DFT results

GaBP$_{2}$ (P3m1), biaxially strained by +2% in the (0001) plane / PBEsol / cell volume per atom 16.1 Å^3/atom
ordered Ta$_{0.5}$Nb$_{0.5}$C (P4/mmm) / LDA / cell volume per atom 10.7 Å^3/atom
TiIrAl (I4mm) / r2SCAN / cell volume per atom 14.9 Å^3/atom
Pb$_{2}$SnS$_{2}$Se (I4/mmm) / SCAN / cell volume per atom 26.5 Å^3/atom
PdAg$_{2}$Sn (Fm$\bar{3}$m) / LDA / cell volume per atom 16.8 Å^3/atom
MoZr3N4 (P-6m2) / PET-OMAD-S (machine-learned potential) / cell volume per atom 11.2 Å^3/atom
rock salt calcium sulfide (Fm$\bar{3}$m), biaxially strained by +0.75% in the (001) plane / PET-OMAD-S+D3(BJ) (machine-learned potential) / cell volume per atom 21.7 Å^3/atom [experimental value: unstrained CaS (Fm-3m): volume 23.03 Å³/atom (diffraction)]
antiperovskite La3InN (Pm-3m) / PBEsol / cell volume per atom 26.0 Å^3/atom [experimental value: volume 26.96 Å³/atom (diffraction)]
zinc-blende ZnS (F-43m), at 4.5 GPa / PET-OMAD-S+D3(BJ) (machine-learned potential) / cell volume per atom 17.8 Å^3/atom [experimental value: ZnS (F-43m) at ambient pressure: volume 19.84 Å³/atom (diffraction)]
chalcopyrite ZnSnP2 (I-42d) / PBE / cell volume per atom 23.2 Å^3/atom
Heusler ZrNi$_{2}$In / PBEsol / cell volume per atom 15.1 Å^3/atom
AgCuI$_{2}$ (I4/mcm) / r2SCAN / cell volume per atom 27.1 Å^3/atom
B2 TiRu (Pm$\bar{3}$m), biaxially strained by -0.5% in the (001) plane / PBE+rVV10L / cell volume per atom 14.4 Å^3/atom [experimental value: unstrained TiRu (Pm-3m): volume 14.47 Å³/atom (diffraction)]
body-centered tetragonal indium, -2.4% strain applied along the [100] axis / LDA / cell volume per atom 24.9 Å^3/atom [experimental value: unstrained In (I4/mmm): volume 25.49 Å³/atom (diffraction)]
PtIn2 (Fm-3m) / PBE / cell volume per atom 22.8 Å^3/atom [experimental value: volume 21.37 Å³/atom (diffraction)]
ε-ZrH2 (I4/mmm) / PET-OMAD-S (machine-learned potential) / cell volume per atom 8.9 Å^3/atom [experimental value: volume 9.25 Å³/atom (diffraction)]
beryllium telluride (F$\bar{4}$3m), under an applied pressure of 1.5 GPa / PBEsol / cell volume per atom 21.6 Å^3/atom
MgZnSSe (P3m1), at 3 GPa / PBEsol / cell volume per atom 21.5 Å^3/atom
TiCoCu$_{2}$ (P4mm) / PBEsol / cell volume per atom 12.1 Å^3/atom
BaBe$_{2}$N$_{2}$ (I4/mcm) / PET-OMAD-S (machine-learned potential) / cell volume per atom 13.2 Å^3/atom
LiZnN (F-43m) / PET-OMAD-S (machine-learned potential) / cell volume per atom 9.5 Å^3/atom [experimental value: volume 9.67 Å³/atom (diffraction)]
Zr (Fm-3m) / PBE / cell volume per atom 23.2 Å^3/atom [experimental value: Zr (Im-3m): volume 23.72 Å³/atom (diffraction)]
titanium disulfide (I4$_{1}$/amd) / revTPSS / cell volume per atom 19.4 Å^3/atom [experimental value: TiS2 (C2/m): volume 39.12 Å³/atom (diffraction)]
Al2PAs (P-4m2), +4.5% biaxial strain in the (001) plane / LDA / cell volume per atom 22.0 Å^3/atom